Simulation summary

DFT (PBEsol) run on BaSn (P6₃/mmc, No. 194) finished: volume = 41.6 Å3/atom [experimental value: BaSn (Cmcm): volume = 38.53 Å³/atom (diffraction)]
BLYP run on BiGa₂Sr₂ (Cmmm, No. 65) finished: formation enthalpy = -0.66 eV/atom